Computed values

When ScNaF4 (R-3m) (+1.6% uniaxial strain along [0001]) is calculated with PET-MAD-S 1.6 (machine-learned potential), the mean atomic volume is 12 Å3/atom. In the lab, unstrained ScNaF4 (P31) shows a volume of 12.50 Å³/atom (293 K, diffraction).
When AuAgPb2 (Fm-3m) is calculated with DFT (PBEsol), the mean atomic volume is 23 Å3/atom.
We ran PBE+D3(BJ) on Mo3 S4 Se4 Sn1 (Pmm2) (-0.75% biaxial strain in the (010) plane) and found that its mean atomic volume is 20 Å3/atom.
We ran PBE+D3(BJ) on V2Sn2S7Se (P3m1) (-1% uniaxial strain along [11-20]) and found that its mean atomic volume is 20 Å3/atom.
We ran DFT-LDA on Mo1 S4 Ti1 (P-3m1) and found that its mean atomic volume is 17 Å3/atom.
When C2 Ge2 Pb1 Si3 (Pm) (-1% uniaxial strain along [001]) is calculated with SevenNet-0 (machine-learned potential), the mean atomic volume is 17 Å3/atom.
We ran SevenNet-0 (machine-learned potential) on C5 Ge3 (P-43m) and found that its mean atomic volume is 10 Å3/atom.
When Fe2Co2PdNi (P4/mmm) is calculated with MACE-MPA-0 (machine-learned potential), the mean atomic volume is 12 Å3/atom.
When Ag8 Cu15 Eu6 (Fm-3m) is calculated with PBE+U, the mean atomic volume is 19 Å3/atom.
When Co10 Fe3 Pt1 (P3m1) is calculated with SevenNet-l3i5 (machine-learned potential), the mean atomic volume is 11 Å3/atom.
When Bi2 Mg1 O6 Ti1 (R3) is calculated with AM05, the mean atomic volume is 13 Å3/atom.
We ran rev-vdW-DF2 on SnSi2O6 (C2) (+1% uniaxial strain along [001]) and found that its mean atomic volume is 14 Å3/atom.
When O4 Ta1 Y1 (Pmn21) is calculated with DFT (PBE), the mean atomic volume is 22 Å3/atom. Experiment gives O4 Ta1 Y1 (P2/c) a volume of 12.25 Å³/atom (diffraction).
We ran DFT (PBEsol) on ZrTaNb2N4 (P-6m2) (+3% uniaxial strain along [0001]) and found that its mean atomic volume is 11 Å3/atom.
When 39R-SiC (+1.5% biaxial strain in the (11-20) plane) is calculated with MACE-MPA-0 (machine-learned potential), the mean atomic volume is 11 Å3/atom. Experimentally, unstrained SiC (P3m1) has a volume of 10.34 Å³/atom (diffraction).
When CdSn5O6 (P4mm) is calculated with PBE+D3(BJ), the mean atomic volume is 18 Å3/atom.